double perovskite Ca₂CoWO₆, ferromagnetic order / HSE / magnetic moment 0.3 μB/atom
tetragonal HfNiGe (P4/nmm, #129) / MS-PBEl / density of states within about 0.2 eV of the Fermi level 0.449 states/eV per atom
monoclinic Mg₄SSeTe₂ (C2/m, #12) / r²SCAN / hole mass (harmonic mean over directions) 0.345 m_e
NbRu5CoAl5 (I-4m2) / rSCAN / density of states within about 0.4 eV of the Fermi level 0.533 states/eV per atom
tetragonal Mn₂Fe₃Co₅ (P4/mmm, #123), 12 GPa / BLYP / density of states within about 0.2 eV of the Fermi level 1.355 states/eV per atom / spin polarisation near the Fermi level 25.85 % / largest spin moment on one atom 1.772 μB
rhombohedral FeB₂ (R3̄m, #166) / SCAN (remark: doubtful: it includes the strain energy of another functional's geometry) / formation energy 0.0 eV/atom
monoclinic Rb₂Al₂BiAsH₂ (Pm, #6), ε_[010] = -2.4%, uniaxial / N12-SX / calculated band gap 2.1 eV
cubic MnSi₂ (Fm3̄m, #225) / GGA-PBEsol / density of states within about 0.2 eV of the Fermi level 0.784 states/eV per atom / mean Fermi velocity 4.148 10⁵ m/s / spin polarisation near the Fermi level -23.03 % / largest spin moment on one atom 1.356 μB
LaGa2 (P6/mmm), -2% uniaxial strain along [1-100] / SG4 / density of states within about 0.2 eV of the Fermi level 0.569 states/eV per atom / mean Fermi velocity 4.560 10⁵ m/s / energy relative to the unstrained cell 4.729 meV/atom / uniaxial stress, positive in tension -3.174 GPa
rhombohedral Cu₂AlGaO₄ (R3̄m, #166) / MACE-MPA-0+D3(BJ) (machine-learned potential) / volume 11 Å³/atom
rhombohedral SrIn (R3̄m, #166), initial symmetry R3̄m / HSE12s / volume 37 Å³/atom
Zr5Se3S (Cm) / GGA-PBEsol / density of states within about 0.2 eV of the Fermi level 0.649 states/eV per atom
monoclinic ZnAlInS₂Te₂ (C2, #5) / mBJ / calculated smallest direct gap 1.797 eV
monoclinic Ca₂LaInS₄ (P2/m, #10), (001) biaxial strain, ε = +2.4% / r²SCAN / energy relative to the unstrained cell 6.667 meV/atom / mean in-plane stress, positive in tension 1.750 GPa
tetragonal WMnAs (P4/nmm, #129) / PET-OMat-S (machine-learned potential) (remark: not the ground state) / formation energy 0.1 eV/atom
Ta2NbIr3Al3 (Amm2) / r²SCAN / volume 16 Å³/atom
Hf4Pt3Au (Pm) / r2SCAN+rVV10 / calculated band gap 0.0 eV
δ-Pd₂Al₃ (P3̄m1, #164), ε_[11̄00] = -2%, uniaxial / rSCAN / density of states within about 0.2 eV of the Fermi level 0.216 states/eV per atom
monoclinic Mg₂Y₂MnS₆ (C2/m, #12), cell parameters taken from Mg₂Sc₂MnS₆ / r²SCAN / mean distance to the nearest neighbour 2.535 Å / mean distance from the Y site to its 6 nearest neighbours 2.667 Å
Mg4HgTe5 (R-3m) / r²SCAN / reflectance at 589 nm 35.32 % / refractive index at 589 nm 3.721 / extinction coefficient at 589 nm 0.851 / refractive index at 193 nm 1.643 / extinction coefficient at 193 nm 2.491
hexagonal Ta₂VMn₃ (P6₃/mmc, #194) / MACE-MPA-0 (machine-learned potential) / volume 14 Å³/atom
cubic Cs₂AgRhCl₆ (Fm3̄m, #225) / r²SCAN / electron effective mass 0.46 m_e
L12 TaCo₃ (Pm3̄m, #221), ε_[111] = -3%, uniaxial / r²SCAN / volume 11 Å³/atom [experimental value: unstrained TaCo3 (Pm-3m): volume = 12.36 Å³/atom (diffraction)]
orthorhombic In₂GaP₂As (Immm, #71), 10 GPa / r²SCAN / density of states within about 0.2 eV of the Fermi level 0.444 states/eV per atom
TiTa4Hf5 (P4/mmm) / GGA-PBEsol / lowest optical phonon at the zone centre (negative if imaginary) -33.18 cm⁻¹
hexagonal HfS (P6₃/mmc, #194) / HSE / density of states within about 0.2 eV of the Fermi level 0.276 states/eV per atom / mean Fermi velocity 5.132 10⁵ m/s / shear modulus (Hill average) 112.8 GPa / Young's modulus (Hill average) 274.2 GPa / elastic constant C11 263.4 GPa / elastic constant C12 111.6 GPa
tetragonal Sr₂FeTaO₆ (P4/mmm, #123), (001) biaxial strain, ε = +2% / r²SCAN / volume 13 Å³/atom [experimental value: unstrained Sr2FeTaO6 (P21/c): volume = 12.57 Å³/atom (diffraction)]
Si2H2Cl4 (P21/c), at 1 GPa / HSE06+D3 / longest distance from Si to its first shell of neighbours 1.470 Å / change in volume -11.99 %
rhombohedral Si₃Ge₅ (R3m, #160) / r²SCAN / formation energy 0.0 eV/atom
monoclinic ScOI (C2/m, #12) / r2SCANh / calculated band gap 3.0 eV
ZnInAsSe (R3m) / SevenNet-0 (machine-learned potential) / lowest optical phonon at the zone centre (negative if imaginary) 48.64 cm⁻¹
monoclinic MoPt₃Ni (C2/c, #15) / PET-OMat-S (machine-learned potential) / bulk modulus 240 GPa